First-principles data

r2SCANh run on HgSnP2Se6 in P21, no. 4 finished: calculated band gap Eg = 2.16 eV
HSE06 run on PbSnSe2 in R-3m finished: calculated band gap Eg = 0.13 eV
HSE06 run on Pr4O4Se3 in Amm2 (remark: 4f levels left out) finished: calculated band gap Eg = 2.23 eV [experiment: band gap 1.87 eV (diffuse reflectance)]
an optimally tuned hybrid with spin-orbit coupling run on HgZn3Ge2S8 in C2 finished: calculated band gap Eg = 3.62 eV
HSE06 run on Ba2MgP2 in Ibam, no. 72 finished: calculated band gap Eg = 1.26 eV
DD-r2SCANH with spin-orbit coupling run on RbI2O5F in Pc, no. 7 finished: calculated band gap Eg = 5.72 eV
LDA run on ScNi in Cmcm, no. 63 finished: calculated band gap Eg = 0.00 eV
an optimally tuned hybrid with spin-orbit coupling run on LaTaSiO6 in P312, no. 149 finished: calculated band gap Eg = 6.19 eV
HSE06 run on RaCd2As2 in P-3m1 finished: calculated band gap Eg = 0.51 eV
r2SCAN run on PbBeB2O5 in P21/c finished: calculated band gap Eg = 4.08 eV
HSE06 run on Ni2In-type strontium dihydride finished: calculated band gap Eg = 2.17 eV
HSE06 run on SrLaO2I in Cmcm, no. 63 finished: calculated band gap Eg = 4.63 eV
HSE06 run on lithium zinc thiophosphate in I-4, no. 82 finished: calculated band gap Eg = 3.69 eV [experiment: band gap 3.38 eV (powder, optical gap)]
HSE06 run on RbLaTi2O6 in Amm2, no. 38 finished: calculated band gap Eg = 3.61 eV
HSE06 run on GeF2 in P41212 finished: calculated band gap Eg = 5.24 eV
r2SCAN+rVV10 run on klockmannite CuSe in P63/mmc finished: calculated band gap Eg = 0.00 eV